compound & space group & case & theory & calculated smallest direct gap [eV] & experimental value \\
\hline
Zn2SSe & P3m1 & - & HSE06@PBE & 2.539 & - \\
tetragonal CsAuBr3 perovskite & I4/mmm & - & PBE & 0.748 & band gap = 1.6 eV (optical measurement) \\
MgZn4O5 & Cm & (100) in-plane biaxial strain of +0.5% & HSE06@PBE & 2.894 & Zn0.8Mg0.2O (alloy, Fm-3m): smallest direct gap = 4.73 eV (film, abstract says band gap) \\
CuPt-ordered GaAlAs2 & - & uniaxially strained by -1.5% along [1-100] & PBE & 0.660 & - \\
PdPtSe4O10 & P-1 & uniaxially strained by +0.8% along [001] & rVV10 & 0.706 & - \\
Cd3HgS3Se & P3m1 & - & LDA & 0.200 & - \\
HfZr3O8 & P-4m2 & (001) in-plane biaxial strain of +1.5% & GW (G₀W₀@PBE) & 5.438 & - \\
BaSrHfTiO6 & Pmmm & (100) in-plane biaxial strain of +1% & HSE03 & 3.757 & - \\